Computed values

formula & space group & system & measured & method & remark & result \\
\hline
W$_2$Nb$_2$O$_{11}$ & R-3m & - & - & MACE-MPA-0+D3(BJ) (machine-learned potential) & - & elastic stiffness coefficient c$_{11}$ 121.3 GPa; elastic stiffness coefficient c$_{12}$ 66.52 GPa; elastic stiffness coefficient c$_{13}$ 25.37 GPa; elastic stiffness coefficient c$_{33}$ 36.88 GPa; elastic stiffness coefficient c$_{44}$ 3.36 GPa \\
D022 Ni$_3$V & - & - & - & OFR2 & doubtful: the average over energy may be far from the value at the Fermi level itself, and can even change the other way & density of electronic states g(E) within roughly 0.2 eV on either side of the Fermi level 0.643 states/eV per atom \\
Al$_3$AuNi$_4$ & P4/mmm & - & - & PET-OMat-S (machine-learned potential) & - & lowest zone-center optical phonon frequency (negative if imaginary) 81.81 cm⁻¹ \\
SrAl2O4 & P21 & - & optical gap 6.5 eV (onset of fundamental absorption in VUV spectra) & DSH & - & calculated bandgap energy 8.18 eV \\
MoTa$_5$ & P4/mmm & - & - & r²SCAN+SOC & - & volume per atom 17.6 Å³ per atom \\
Mg$_4$Rb$_2$KCsAs$_4$ & I4mm & - & - & r²SCAN+D3(BJ)-ATM+SOC & - & volume per atom 28.3 Å³ per atom \\
Sn$_3$CaO$_4$ & P-62c & - & - & AK13 & - & mean electronic dielectric constant ε$_∞$ 5.646; mean long-wavelength refractive index 2.376 \\
Ga$_2$Zn$_2$Y & I4/mmm & at 3 GPa & - & vdW-DF3-opt2 & - & density of electronic states g(E) within roughly 0.2 eV on either side of the Fermi level 0.249 states/eV per atom \\
LaCuAuAg & R3m & - & - & PBEsol & - & ρ × λ (directional average) 15.40 10⁻¹⁶ Ω m²; ρ$_{0λ}$ within the basal plane 13.03 10⁻¹⁶ Ω m²; c-axis resistivity–mean free path product 24.23 10⁻¹⁶ Ω m²; Poisson's ratio (Voigt–Reuss–Hill average) 0.372; aggregate compressional wave velocity V$_P$ 3.417 km s⁻¹; transverse acoustic velocity v$_T$ in polycrystalline form 1.541 km s⁻¹ \\
LiSO3F & C2/m & -0.75% biaxial strain in the (001) plane & LiSO3F (C2/m): a = 8.54, b = 7.62, c = 4.98 Å (crystal structure determination, on the paper's own axes) & r²SCAN+D3(BJ) & - & unit cell dimension a 8.378 angstrom; b 7.419 angstrom; c lattice constant 4.703 angstrom; crystal density 2.410 g cm⁻³; mean nearest-neighbour distance 1.536 angstrom; shortest F nearest-neighbour distance 1.570 angstrom \\
Ru$_2$AlSc & Fm-3m & - & - & AM05 & - & density of electronic states g(E) within roughly 0.4 eV on either side of the Fermi level 0.939 states/eV per atom; alloy formation enthalpy from the Pm-3m parent compounds ScRu and AlRu 18.47 meV/atom \\
CuTaTi & P4/nmm & at 3 GPa & - & SevenNet-l3i5 (machine-learned potential) & - & volume per atom 15.6 Å³ per atom \\
RuLaC$_2$ & Amm2 & - & - & PBEsol+DMFT & - & largest lasting magnetic moment of any d shell in the paramagnetic regime 0.078 Bohr magnetons; highest instantaneous on-site magnetic moment of the d electrons 1.537 Bohr magnetons; ratio of the quasiparticle effective mass to the band mass 1.101 \\
Al$_2$GaInSb$_4$ & P-4m2 & - & - & r²SCAN+D4 & - & hole effective mass m$_h$* harmonically averaged over directions 0.134 m_e \\
Ni$_3$Co & R-3m & +0.8% biaxial strain in the (0001) plane & unstrained Ni3Co (alloy, Fm-3m): ordered moment 1.9 μB (for Co, neutron diffuse scattering) & r²SCAN+rVV10 & - & density of electronic states g(E) within roughly 0.2 eV on either side of the Fermi level 1.083 states/eV per atom; average Fermi velocity 3.391 10⁵ m/s; electron spin polarization in an energy window around E$_F$ -74.19 %; largest atomic spin magnetic moment 1.942 Bohr magnetons; strain energy 2.279 meV/atom; average in-plane normal stress (+ tensile, − compressive) 3.949 GPa \\
IrRuMnNb & F-43m & +1% biaxial strain in the (111) plane, other dimensions held & - & HSE12s & - & net magnetization 1.24 Bohr magnetons per atom \\
spinel Ga$_2$ZnO$_4$ & - & +3% uniaxial strain along [110], other dimensions held & - & HSE06 & - & calculated min. direct gap 4.227 eV; strain energy 9.281 meV/atom; axial stress under uniaxial loading (tensile positive) 9.338 GPa \\
BiCa$_2$Sb$_2$ & Immm & -1.2% biaxial strain in the (100) plane & - & PET-MAD-S 1.6 (machine-learned potential) & without LO-TO splitting & ω$_{max}$(Γ) 181 cm⁻¹ \\
La7In & Fm-3m & - & - & HISS & without LO-TO splitting & ω$_{max}$(Γ) 92 cm⁻¹ \\
SnSi4 & C2/m & on the lattice of GeSi4 & - & r2SCAN & - & mean nearest-neighbour distance 2.321 angstrom; average Sn-site bond length (4 nearest neighbors) 2.499 angstrom \\
RuAl$_2$ & P4/mmm & - & - & PBEsol & - & volume per atom 13.8 Å³ per atom \\
PF$_3$ & Ama2 & at 2 GPa & - & PBEsol+D3(BJ) & - & volume per atom 13.0 Å³ per atom \\
InB$_4$N$_5$ & Imm2 & at 4.5 GPa & - & SCAN+rVV10 & - & volume per atom 7.2 Å³ per atom \\
SnLi$_2$I$_6$ & R-3 & - & - & rev-vdW-DF2 & - & conduction-band effective mass 1.17 m_e \\
PbBa$_2$F$_6$ & Immm & -0.8% biaxial strain in the (010) plane & - & DD-RSH-CAM & - & calculated bandgap energy 8.88 eV \\
VMg$_2$N$_3$ & C2/c & on the lattice of Mg2TaN3 & - & rev-vdW-DF2 & - & calculated bandgap energy 0.54 eV \\
Sn$_2$TaZrS$_8$ & C2/m & - & - & PBEsol & - & volume per atom 23.0 Å³ per atom \\
CuPt$_6$Mg & Fm-3m & - & - & PBEsol & - & B$_0$ 234 GPa \\
B$_5$N$_4$As & I-4m2 & - & - & GFN1-xTB (tight binding) & without LO-TO splitting & ω$_{max}$(Γ) 1062 cm⁻¹ \\
HfTi3P2 & I4mm & - & - & PET-OMAD-S (machine-learned potential) & - & G$_{Hill}$ 76.13 GPa; VRH Young's modulus 195.6 GPa; elastic stiffness coefficient c$_{11}$ 211.1 GPa; elastic stiffness coefficient c$_{12}$ 141.3 GPa; elastic stiffness coefficient c$_{13}$ 89.11 GPa; elastic stiffness coefficient c$_{33}$ 301.8 GPa \\
SiGe & Pmma & - & - & PET-OMAD-S (machine-learned potential) & - & B$_0$ 76 GPa \\
D03 Fe$_3$Ge & - & -2.4% uniaxial strain along [111] & - & MACE-MPA-0 (machine-learned potential) & - & strain energy 6.794 meV/atom; axial stress under uniaxial loading (tensile positive) -7.782 GPa \\